Ga3AsSb2 (Imm2), (010) facet, 12.9 Å slab
functional: PBEsol+D3(BJ)
conduction band minimum below the vacuum level: 4.13 eV

Pb5S4Se (Immm), (010) facet, 5.9 Å slab
functional: revTPSS
conduction band minimum below the vacuum level: 2.78 eV

AuCuO4F2 (C2), 2D sheet, 1 monolayer
functional: r2SCAN+D3(BJ)
conduction band minimum below the vacuum level: 6.13 eV

zinc-blende SiGe, (110) facet, 9.8 Å layer with hydrogen surface passivation
functional: PBEsol
conduction band minimum below the vacuum level: 3.51 eV

YGaO3 (C2/m), (001) surface, 6.0 Å film
functional: PBEsol
conduction band minimum below the vacuum level: 4.24 eV

SnS2 (Fd-3m), (001) facet, 7.8 Å slab
functional: PBE
conduction band minimum below the vacuum level: 4.75 eV
observed: SnS2 (2H polytype, hexagonal layered, P-3m1): electron affinity 4.16 eV (single crystal, (001) face, 300 K, IPES and XPS secondary electron cut-off)

Cd2As3I (C2/c), (001) facet, 7.8 Å slab
functional: revPBE
conduction band minimum below the vacuum level: 4.23 eV

r-BN (R3m), 2D sheet, 1 monolayer
functional: vdW-DF-cx
conduction band minimum below the vacuum level: 1.48 eV
observed: BN (cubic, F-43m): electron affinity -0.3 eV

orthorhombic CdSnO3, (001) facet, 5.6 Å slab
functional: LAK
conduction band minimum below the vacuum level: 5.27 eV

InGaPSb (R3m), (11-20) facet, 8.4 Å slab
functional: PW91
conduction band minimum below the vacuum level: 3.80 eV

InGa2Al2As5 (R3m), (11-20) facet, 8.2 Å slab
functional: PBEsol
conduction band minimum below the vacuum level: 4.05 eV

Ge2Si3 (C2/m), (110) facet, 7.7 Å layer with hydrogen surface passivation
functional: PW91
conduction band minimum below the vacuum level: 3.39 eV

Mg2Zn3Te5 (R3m), (010) facet, 8.7 Å slab
functional: PBE+U
conduction band minimum below the vacuum level: 3.23 eV

wurtzite ZnTe, (10-10) facet, 3.8 Å slab
functional: PBE0@PBE
conduction band minimum below the vacuum level: 2.70 eV
observed: ZnTe (cubic, F-43m): electron affinity 3.5 eV

InN, (10-10) facet, 9.2 Å slab
functional: r2SCAN
conduction band minimum below the vacuum level: 4.74 eV
observed: InN (P63mc): electron affinity 5.8 eV (approximate)

SnBiSbTe4 (R3m), 2D sheet, N = 2 layers
functional: LDA
conduction band minimum below the vacuum level: 4.53 eV

Hf2ZrS5Se (Cm), 2D sheet, N = 2 layers
functional: PBE+D3(BJ)
conduction band minimum below the vacuum level: 5.22 eV

Sb4S3Te3 (Cm), 2D sheet, 1 monolayer
functional: LDA
remark: doubtful
conduction band minimum below the vacuum level: 5.22 eV

zinc-blende InBi, (110) facet, 11.9 Å slab
functional: PBE
conduction band minimum below the vacuum level: 3.99 eV

LuInO3 (R-3), (0001) facet, 9.8 Å slab
functional: r2SCAN+D3(BJ)
conduction band minimum below the vacuum level: 1.30 eV

NaSnP (P63mc), (11-20) facet, 5.8 Å slab
functional: PBE
conduction band minimum below the vacuum level: 3.21 eV

Bi3SbS6, neutral sulfur vacancy (VS) (site 3 of 6) in a sheet, supercell of 30 atoms
functional: PBE
conduction band minimum below the vacuum level: 4.22 eV

InGaSeTe (P3m1), 2D sheet, N = 2 layers
functional: LDA
remark: doubtful
conduction band minimum below the vacuum level: 4.39 eV

monoclinic ZrO2 (P21/c), (010) facet, 5.2 Å slab
functional: PBE
conduction band minimum below the vacuum level: 1.71 eV
observed: ZrO2 (phase not stated): electron affinity 2.5 eV

Ca3H2I4 (I4/mmm), (100) facet, 13.4 Å slab
functional: r2SCAN
conduction band minimum below the vacuum level: 3.36 eV

WMo2S6 (Cm), 2D sheet, 1 monolayer
functional: HSE06@PBE
conduction band minimum below the vacuum level: 3.75 eV

Pb2SnS2Se (Cm), (010) facet, 6.4 Å slab
functional: r2SCAN
conduction band minimum below the vacuum level: 3.84 eV

Cd2ZnSeTe2 (P3m1), (11-20) facet, 8.8 Å slab
functional: HSE06@PBE
conduction band minimum below the vacuum level: 3.68 eV

cubic elpasolite Rb2KCrF6, (110) facet, 9.5 Å slab
functional: PW91
conduction band minimum below the vacuum level: 2.22 eV

Li4NH, slab cut parallel to the (001) plane, thickness ~10 Å, Ag replacing the outermost Li atoms
functional: r2SCAN
conduction band minimum below the vacuum level: 3.35 eV

GaNbO4 (C2/m), (001) facet, 18.9 Å slab
functional: optB88-vdW
conduction band minimum below the vacuum level: 3.94 eV

cubic Mg2Sn, (111) facet, 11.8 Å slab
functional: r2SCAN+rVV10
conduction band minimum below the vacuum level: 3.07 eV